DFT-r2SCAN predicts that HfTaAl4 (F-43m) has an electron-phonon coupling strength λ of 0.303 and an average distance an electron travels between collisions at 300 K of 9.382 nm. DFT (LDA) gives HfMoNi6 (P-6m2) a calculated electronic band gap of 0.00 eV. DFT-r2SCAN predicts that trigonal Ga3InP3Sb (P3m1) (remark: without LO-TO splitting) has a highest Γ-point phonon frequency of 365 cm⁻¹. rVV10 predicts that BaZrO3 (I4/mcm) (+3% biaxial strain in the (001) plane) has an average volume per atom of 15.9 Å3/atom. In experiments on unstrained BaZrO3 (Pm-3m), the volume is 14.73 Å³/atom (diffraction). DFT-HSE06 predicts that tetragonal W3NbTa2 (P4/mmm) has a calculated electronic band gap of 0.00 eV. DFT-HSE06 predicts that NaLiSrSiO4 (I-4) (-2% biaxial strain in the (001) plane) has a calculated minimum vertical band gap of 6.829 eV. DFT-PBEsol gives monoclinic ZrLi2KCsTe4 (P2) a formation energy of -1.00 eV atom⁻¹. PET-MAD-S 1.6 (machine-learned potential) predicts that trigonal In5Tl3S4 (P3m1) has a Voigt–Reuss–Hill shear modulus of 13.69 GPa, a modulus of elasticity (Hill average) of 35.26 GPa, a highest phonon frequency at q = 0 for the cell used in the calculation of 213.2 cm⁻¹, a ΔE_mix vs. P-3m1 In2S and P-3m1 Tl2S of -11.06 meV/atom, a Poisson's ratio (Hill) of 0.288 and a longitudinal sound speed in the polycrystalline material of 2.626 km/s. PET-OMat-S (machine-learned potential) gives In5P2As2Sb (Cm) an average volume per atom of 29.6 Å3/atom. DFT-r2SCAN gives cubic Ir7Ti (Fm-3m) a DOS within ~0.2 eV of E_F of 0.580 states/eV per atom. HSE12s predicts that orthorhombic Mo3Nb2Hf (Amm2) has a DOS within ~0.2 eV of E_F of 0.765 states/eV per atom. vdW-DF3-opt1 gives GeTe2 (P21/c) an average volume per atom of 30.7 Å3/atom. DFT-r2SCAN predicts that orthorhombic AlGaCuZn (Cmme) has a calculated electronic band gap of 0.00 eV. AM05 predicts that cubic BiNiLa (F-43m) has an electron effective mass m* of 0.46 m_e. rVV10 predicts that triclinic Hg2PI2 (P-1) (remark: without LO-TO splitting) has a highest Γ-point phonon frequency of 401 cm⁻¹. HSE06+D3(BJ) predicts that LuGaTe3 (Cmc21) (remark: without LO-TO splitting) has a highest Γ-point phonon frequency of 235 cm⁻¹. DFT (LDA) gives Ta2AlC MAX phase (P63/mmc) a DOS within ~0.2 eV of E_F of 0.337 states/eV per atom. MS1 gives Cd4Sb3AsBr4 (Cm) an electron effective mass m* of 0.18 m_e. DFT-HSE06 gives BaPdAlIn (R3m) (remark: without LO-TO splitting) a highest Γ-point phonon frequency of 258 cm⁻¹. DFT-PBEsol predicts that SrPtAl2Si (I4mm) has a formation energy of -0.79 eV atom⁻¹. DFT-PBEsol predicts that tetragonal B2NAs (I-42d) (remark: without LO-TO splitting) has a highest Γ-point phonon frequency of 876 cm⁻¹. HSEsol predicts that rhombohedral P4Te3 (R-3m) has a calculated electronic band gap of 0.00 eV. DFT-PBEsol predicts that tetragonal Ba4SSe3 (P4/mmm) (cell parameters taken from Sr4SSe3) has a calculated electronic band gap of 1.40 eV. HSE06+D3 predicts that CdI2-type silicon disulfide has a lowest zone-center optical phonon frequency (negative if imaginary) of 242.3 cm⁻¹. DFT-r2SCAN predicts that trigonal Si7Ge9 (P3m1) (+2.4% [0001] uniaxial strain) has a calculated minimum vertical band gap of 0.680 eV. WC gives cubic AuIr4Lu (F-43m) a DOS within ~0.2 eV of E_F of 1.119 states/eV per atom. B3LYP gives orthorhombic SnBaSSe (Pmm2) a calculated minimum vertical band gap of 1.343 eV. vdW-DF-C09 predicts that ZrTa2PdZn2 (I4mm) (remark: doubtful: it includes the strain energy of another functional's geometry) has a ΔE_mix vs. P4/mmm Zr3PdZn2 and P4/mmm Ta3PdZn2 of 18.45 meV/atom. DFT-PBEsol predicts that orthorhombic BiLi4Cs2Sb (Pmm2) has an electron effective mass m* of 0.18 m_e. DFT-r2SCAN gives monoclinic GaCdLiTe3 (Cm) (remark: doubtful) a static dielectric constant of 10.0. WC gives rhombohedral HgSr2O3 (R-3m) a calculated electronic band gap of 2.24 eV. BEEF-vdW predicts that orthorhombic SbPSe (Immm) has an average volume per atom of 25.0 Å3/atom.